DFT results

At the DFT-LDA level, HfScN2 (P4/mmm) (1 + 1 superlattice) shows a V/N of 11.0 A^3/atom.

According to PET-OMat-S (machine-learned potential), IrCoSi2 (Pmc21) has a V/N of 13.0 A^3/atom.

According to DFT-LDA, CHf2NTi2 (I-4m2, tetragonal) ((1,1) superlattice) has a V/N of 13.9 A^3/atom.

As measured, Ti2N (P42/mnm) has a volume of 12.37 Å³/atom (diffraction). At the DFT (PBE) level, anti-rutile dititanium nitride shows a V/N of 12.4 A^3/atom.

At the PET-OMat-S (machine-learned potential) level, Cu2PdSn (Pmn21) shows a V/N of 15.1 A^3/atom.

At the rVV10 level, MnFeCo (I4mm) (remark: doubtful: the cells may be in different spin or electronic states, so their differences needn't come from the stated change) shows a V/N of 10.8 A^3/atom.

Experimentally, GeO2 (P42/mnm) has a volume of 9.20 Å³/atom (diffraction). According to DFT-LDA, ideal beta-cristobalite GeO2 (Fd-3m) has a V/N of 20.9 A^3/atom.

According to DFT (PBE), TiNbSiGe (Pmm2) has a V/N of 16.0 A^3/atom.

According to TPSS, GeKSb (P6_3mc, hexagonal) has a V/N of 31.8 A^3/atom.

At the DFT (PBEsol) level, InAl2As2Bi (P3m1) shows a V/N of 27.2 A^3/atom.

At the MACE-MPA-0 (machine-learned potential) level, AlGaInO6Sc (R3, rhombohedral) ((2,2) superlattice) shows a V/N of 10.9 A^3/atom.

At the PET-OMAD-S (machine-learned potential) level, GePd2Si (Pmc2_1, orthorhombic) shows a V/N of 15.2 A^3/atom.